Simulation summary

Rb2Ag2HfTe4 (C2/m), +2% biaxial strain in the (001) plane / ωB97X / calculated lowest direct bandgap 4.973 eV
PSiF7 (P-1, triclinic) / evGW0@PBEsol / calculated bandgap 7.62 eV
CoRh3P4S4 (R3, rhombohedral) / TASK / calculated lowest direct bandgap 1.730 eV
NbMo (Imm2, orthorhombic) / TPSS (remark: doubtful: it includes the strain energy of another functional's geometry) / formation energy per atom -0.10 eV atom⁻¹
ordered Hf0.25Zr0.75O2 (C2/m, monoclinic), lattice parameters set to HfTi3O8 values / DFT-r2SCAN (remark: doubtful: a control may not isolate what it is meant to, or may not be quite as described) / mean distance to the closest neighbouring atom 2.014 angstrom / mean distance between the zirconium site and the 6 closest atoms 2.028 angstrom
CaPdS2O (Cmcm) / vdW-DF3-opt2 / near-Fermi-level density of states (DOS, window half-width ≈ 0.2 eV) 0.476 states/eV per atom
titanium(IV) oxide(B) (C2/m, monoclinic), +0.5% [100] uniaxial strain / DFT-r2SCAN / volume 12.0 Å³ per atom; vs experimental value: unstrained TiO2 (P42/mnm): volume 10.39 Å³/atom (diffraction)
Ag2Cu4Al (Imm2, orthorhombic) / EAM (force field) (remark: doubtful: it relaxed to a cell whose proportions differ from the given one's by over 8%) / lowest zone-centre optic mode frequency (negative when imaginary) 48.49 cm^-1
LiBa2CuO4 (P4/mmm, tetragonal), lattice parameters set to LiSr2CuO4 values / MACE-MPA-0 (machine-learned potential) / incompressibility 136 GPa
Sr4Zn2N2AsP (Pm) / mBJ / calculated bandgap 1.59 eV
MgPt5Sn (P4/mmm, tetragonal) / DFT-HSE06 / volume 16.9 Å³ per atom
monoclinic indium orthoniobate, +1.5% [010] uniaxial strain / DFT-r2SCAN / longest Nb bond length in the first coordination shell 2.163 angstrom / average Poisson strain -0.467 %
CrRh2Te4 (C2/m, monoclinic), (100) biaxial strain, ε_∥ = -3%, ε_⊥ = 0 / BEEF-vdW / net magnetic moment μ 0.34 μ_B/atom
Ni8Zn (I4/mmm) / SOGGA / near-Fermi-level density of states (DOS, window half-width ≈ 0.2 eV) 1.569 states/eV per atom / spin polarization around the Fermi energy -69.62 % / max. atomic spin moment m_s 0.495 μB
C5H5N3O (P-1, triclinic), pressurized to 8 GPa / HSE06+D3(BJ) (remark: without LO-TO splitting) / highest Γ-point phonon frequency 3610 cm^-1
Na3Nb2S11 (C2/c) / DSH / calculated bandgap 2.70 eV
HfSnS4 (P-4m2, tetragonal) / DFT-r2SCAN (remark: doubtful) / electron band mass 0.66 m₀
CClN (Pmmn, orthorhombic) / HSE06+D3 / electron band mass 0.74 m₀
WRuCoAl (Pmmm, orthorhombic) / DFT-HSE06 / longitudinal wave speed c_L in a polycrystal 6.060 km s⁻¹ / v_t (polycrystal) 3.414 km s⁻¹ / θ_D from the mean sound velocity 473.6 K
Ni4AgSn2Sb (I4/mmm) / DFT-r2SCAN / volume 17.1 Å³ per atom
InGa2TeSe2, 2D form, in-plane uniaxial ε = +3%, ⊥ shortest lattice translation, other dimensions kept constant / SCAN / orientationally averaged effective hole mass (harmonic average) 0.261 m₀
Ba2Cu4Sn3Bi (P-4m2, tetragonal), under biaxial strain of +2% in the (100) plane / DFT-r2SCAN (remark: doubtful) / near-Fermi-level density of states (DOS, window half-width ≈ 0.2 eV) 0.511 states/eV per atom
CH3F2NOS (P-1, triclinic), pressurized to 1 GPa / r2SCAN+D4 / calculated lowest direct bandgap 5.784 eV
Y2Ir2Co (Immm, orthorhombic) / PBEsol+SOC / near-Fermi-level density of states (DOS, window half-width ≈ 0.2 eV) 1.040 states/eV per atom / max. atomic spin moment m_s 1.140 μB / max. abs. orbital moment on a single atom 0.114 μB